DFT results

Compound & Space group & System & Functional & Remark & Result & experiment \\
\hline
orthorhombic GdMnO3 & - & - & B3LYP & - & formation energy -2.96 eV/atom & - \\
crocoite (PbCrO4) & - & - & revPBE+D3 & D3 may have made this false & formation energy -1.65 eV/atom & formation enthalpy -930.9 kJ/mol, or -1.608 eV/atom (298.15 K) \\
RbAg2SbS4 & P3221 & - & PBE0 & - & volume 27.3 Å³/atom & volume 26.49 Å³/atom (diffraction) \\
hexagonal Ba4Ge3S9Cl2 & P6_3 & - & LAK & - & calculated band gap 3.25 eV & band gap 2.91 eV (hexagonal) \\
tetragonal SrCu2O2 (strontium copper oxide) & I4_1/amd & - & HSE & - & formation energy -1.44 eV/atom & - \\
B2 HfCo & Pm-3m & - & PBE0 & - & spin moment of Hf 0.32 μB; spin moment of Co 1.74 μB & - \\
cubic Ba2YTaO6 & - & - & B3LYP & - & calculated band gap 5.30 eV & band gap 4.6 eV (powder, diffuse reflectance) \\
MgCu2-type ZrZn2 & - & - & PBE+D3 & - & formation energy -0.33 eV/atom & formation enthalpy -148 kJ/mol (298 K) \\
orthorhombic YFeO3 & Pnma & - & PBE+D3 & - & formation energy -2.49 eV/atom & - \\
cubic LiCu3TiS4 (lithium copper titanium sulfide) & P-43m & - & vdW-DF-cx & - & volume 17.9 Å³/atom & - \\
orthorhombic Cr2SiO4 & Fddd & - & AM05 & it relaxed far from the starting structure; in its own antiferromagnetic order & net magnetic moment 0.00 μB/atom & - \\
orthorhombic CsErZnTe3 (cesium erbium zinc telluride) & Cmcm & - & HSEsol & - & lattice constant a 4.339 Å; lattice constant b 16.830 Å; lattice constant c 11.465 Å & a = 4.36, b = 16.706, c = 11.534 Å (153 K, diffraction, on the paper's own axes) \\
CsCl-type TmZn & - & - & r2SCAN0 & - & bulk modulus 73 GPa & bulk modulus 70.7 GPa (300 K) \\
trigonal SrMn2As2 (strontium manganese arsenide) & P-3m1 & - & r²SCAN & - & formation energy -0.93 eV/atom & - \\
Zr2SnC MAX phase & P63/mmc & - & revPBE+D3 & - & lattice constant a 3.318 Å; lattice constant c 14.574 Å & a = 3.35, c = 14.57 Å (MAX phase) \\
hexagonal K2Si4O9 & P6_3/m & - & AM05 & - & calculated band gap 4.81 eV & - \\
rhombohedral AgTaO3 & R3c & - & HSEsol & - & volume 11.8 Å³/atom & volume 12.10 Å³/atom (diffraction) \\
NaCl-type TmTe & - & 4f electrons not frozen in the core & r2SCAN0 & - & spin moment of Tm 1.02 μB & - \\
rhombohedral K3B6O10Cl & R3m & r2SCAN-optimized structure & an optimally tuned hybrid & - & calculated least direct gap 9.50 eV & - \\
wulfenite (PbMoO4) & I4_1/a & - & GGA-PBEsol & the highest of several in any direction & LO phonon at Γ 877 cm⁻¹ & - \\
cubic SrF2 & Fm-3m & - & BLYP & - & isotropic shear modulus 30.9 GPa; isotropic Young's modulus 79.6 GPa; isotropic Poisson's ratio 0.287; elastic constant C11 113 GPa; elastic constant C12 37.2 GPa; elastic constant C13 37.2 GPa & shear modulus 34.6 GPa (fluorite, 300 K, Hill average of single-crystal constants, ultrasonic pulse), Young's modulus 89 GPa, Poisson's ratio 0.289 (fluorite, 300 K, Hill average of single-crystal constants, ultrasonic pulse), C11 123.5 GPa (fluorite, single crystal, 300 K, ultrasonic), C12 43.05 GPa (fluorite, single crystal, 300 K, ultrasonic) \\
orthorhombic Ta3N5 & - & - & r2SCAN+rVV10 & - & formation energy -1.32 eV/atom & formation enthalpy -849.8 kJ/mol (powder, high-temperature oxide melt drop solution calorimetry) \\
orthorhombic RbCuZrS3 (rubidium copper zirconium sulfide) & Cmcm & - & LAK & - & calculated least direct gap 0.99 eV & band gap 1.44 eV (diffuse reflectance) \\
hexagonal Ta4AlC3 (tantalum aluminum carbide) & P6_3/mmc & - & MS2 & - & volume 12.6 Å³/atom & volume 12.64 Å³/atom (293 K, diffraction) \\
tetragonal intermetallic Rh2VSn & I4/mmm & - & OFR2 & - & lattice constant a 4.044 Å; lattice constant c 7.289 Å & a = 4.062, c = 7.291 Å (tetragonally distorted Heusler) \\
ZnCr2O4 & Fd-3m & - & revPBE+D3 & - & volume 10.4 Å³/atom & volume 10.32 Å³/atom (298 K, diffraction) \\
sillenite-type Bi12TiO20 & - & - & MS2 & - & isotropic shear modulus 33.4 GPa; isotropic Young's modulus 84.7 GPa; isotropic Poisson's ratio 0.267; elastic constant C11 125 GPa; elastic constant C12 28.3 GPa; elastic constant C13 28.3 GPa & C11 125 GPa (295 K), C12 28 GPa (295 K) \\
orthorhombic LiGaS2 & - & - & HSE & - & volume 20.1 Å³/atom & volume 20.01 Å³/atom (diffraction) \\
ZnTe (zinc telluride) & - & using the r2SCAN-rVV10 relaxed structure & B3LYP & - & calculated least direct gap 2.50 eV & band gap 2.26 eV (bulk) \\
Ca3Ga3TaSi2O14 & P321 & - & SCAN & - & elastic constant C33 233 GPa; elastic constant C44 32.0 GPa; elastic constant C66 40.8 GPa & C33 227.3 GPa (296 K, at constant electric field), C44 39.02 GPa (4.2 K, ultrasonic pulse-echo), C66 40.6 GPa (impedance and pulse-echo) \\
monoclinic KEuGeS4 & P2_1 & - & HSE & - & net magnetic moment 0.86 μB/atom & - \\
cubic La3Se4 (lanthanum selenide) & I-43d & - & vdW-DF-cx & - & formation energy -2.09 eV/atom & formation enthalpy -1340 kJ/mol (298 K) \\